First-principles data

Mg-Ag-In compound Mg4AgIn5 (P4/mmm), (110)-oriented surface, thickness t = 6.8 Å by LDA => E_vac − E_F 3.83 eV
ordered Cu2ZnSnSe0.5S1.5Te2 (Cm) by r2SCAN => formation energy per atom -0.37 eV per atom
ordered CaAuAs0.5Sb0.5 (P3m1) by PBEsol => N(E) within ~0.4 eV of E_F 0.131 states/eV per atom
hexagonal WO3 (P6/mmm), Mn substitutional on W, substitution level 1/6 by PBEsol => energy of substitution 5.82 eV
Mn-Ga compound Mn3Ga (P63/mmc), (10-10)-oriented surface, thickness t = 8.8 Å by HSE06 (remark: not the ground state) => calculated E_g 0.00 eV [expt.: bulk Mn3Ga (tetragonal DO22, I4/mmm): band gap = 0 eV (a metal, no gap)]
ordered SnS0.2Se0.8 (C2/m) by r2SCAN => V/N 26.7 A^3/atom
KNO2 (P21/c), (010) surface, 4.8 Å film by LDA => CBM depth below vacuum 2.68 eV
ScBiTe3 (scandium bismuth telluride) (R3m), sheet, 2-layer by rVV10 (remark: doubtful) => ionisation energy 5.96 eV
Sc4FeTe (scandium iron telluride) (C2/c), (001)-oriented surface, thickness t = 5.1 Å by PBEsol => specific surface energy 1.21 J/m^2
IrB3 (iridium boride) (P-6m2), (11-20)-oriented surface, thickness t = 7.3 Å by r2SCAN+D3(BJ)+SOC => E_vac − E_F 5.48 eV
Cu5Si2S7 (P1) by MS-PBEl => N(E) within ~0.4 eV of E_F 0.436 states/eV per atom
MgTiF6 (magnesium titanium fluoride) (R-3), Au substitutional on Mg, substitution level 1/4 by HSE06 => calculated energy gap between occupied and unoccupied states 1.707 eV, cell spin magnetic moment 1 μ_B, maximum atom-resolved spin moment 0.760 μ_B
Sb6S4Se2Te3 (Cm) by HSE12s (remark: doubtful) => hole effective mass (harmonic mean over directions) 0.472 m0
YSc4 (C2/m), neutral Sc-on-Y antisite, 30-atom cell, Y-rich by r2SCAN => defect formation enthalpy ΔH_f -0.15 eV
ZnTiNb2O8 (zinc titanium niobium oxide) (P2), neutral Ti-on-Nb antisite (4-fold site), 24-atom cell, chemical potentials of the pure elements by AM05 (remark: doubtful: it includes the strain energy of another functional's geometry) => defect formation enthalpy ΔH_f 1.44 eV
KMnF3 (I4/mcm) by PBEsol => maximum atom-resolved spin moment 4.266 μ_B [expt.: KMnF3 (Pnma): ordered moment = 4.8 μB (for Mn, give or take 0.2, at 10 K, by neutron diffraction, on a powder)]
Sc-Zr-Ru-Ir compound ScZrRuIr (F-43m), (110)-oriented surface, thickness t = 6.8 Å by PET-OMAD-S (machine-learned potential) => specific surface energy 2.10 J/m^2
Sc2TiAs3 (scandium titanium arsenide) (I4/mmm) by HSE06 => calculated E_g 0.00 eV
KBa4Bi3O (potassium barium bismuth oxide) (I4/mcm) by r2SCAN => unit-cell edge length a 9.056 Å, unit-cell parameter c 16.86 Å [expt.: a = 8.967, c = 16.664 Å (293 K, diffraction)]
In3SnBi (C2/m), Cd substituting for In (next to 3 Bi, 6 In and 3 Sn), 1 in 18 by PBEsol => relative variation of the volume per atom -0.614 %
In2Sb2SeS (Pm) by HSE06+D3 => V/N 32.5 A^3/atom
Ag2GeSSe2(100) slab (Cmc21), thickness t = 6.1 Å by HISS => calculated minimum direct band gap 2.644 eV
B6P2AsSb3 (P3m1), neutral B vacancy (next to 3 As and 1 Sb), 48-atom cell, chemical potentials of the pure elements by PET-OMat-S (machine-learned potential) => defect formation enthalpy ΔH_f 1.20 eV
CsHSe (P-1), neutral H interstitial, 36-atom cell, from the pure elements by HSE06 (remark: doubtful: it includes the strain energy of another functional's geometry) => defect formation enthalpy ΔH_f 1.55 eV
Ta-Mo compound Ta3Mo5 (I4/mmm) by PBEsol => formation energy per atom -0.16 eV per atom
Sc8As4S3 (C2/m) by WC => N(E) within ~0.4 eV of E_F 0.441 states/eV per atom
Sr-Y-Ag compound Sr2YAg2 (P4/mbm), Au substitutional on Ag, substitution level 1/12 by PET-OMAD-S (machine-learned potential) => energy of substitution -1.06 eV
TiMn2S6 (titanium manganese sulfide), sheet by HSE06 => CBM depth below vacuum 5.28 eV
Ta-Pd-Au compound Ta2Pd4Au3 (C2/m), (001)-oriented surface, thickness t = 16.3 Å by HSEsol => calculated E_g 0.00 eV
Mg2Zn4SSe5 (P3m1), neutral Mg vacancy (site 1 of 2), 48-atom cell, chemical potentials of the pure elements by BEEF-vdW => defect formation enthalpy ΔH_f 4.61 eV
CdHg2STe2 (Cmc21), (010) surface, 7.7 Å film by HSE06 => ionisation energy 5.69 eV
L12 ZrRh3 (Pm-3m) by LDA => N(E) within ~0.4 eV of E_F 0.952 states/eV per atom